DFT results

compound  case  experimental value  method  remark  highest zone-center phonon frequency [cm-1]
SC16 GaAs  ε = +3% along [001], all other strain components zero  unstrained GaAs (F-43m): highest zone-centre phonon = 269 cm⁻¹ (far-infrared ellipsometry)  SevenNet-l3i5 (machine-learned potential)  without LO-TO splitting  208